How well do first-principles methods describe ThPt2 (I4/mmm)?

### Band gap
| source | value | notes |
|---|---|---|
| experiment | 0 eV | metallic, no gap |
| hybrid DFT (HSE06) | 0.00 eV | calculated |
| DFT-LDA | 0.00 eV | calculated |
| HLE17 | 0.00 eV | calculated |
| SOGGA | 0.00 eV | calculated |
| DFT (r2SCAN) | 0.00 eV | calculated |
| r²SCAN+D4 | 0.00 eV | calculated |
| r²SCAN+rVV10 | 0.00 eV | calculated |
| DFT (PBEsol) | 0.00 eV | calculated |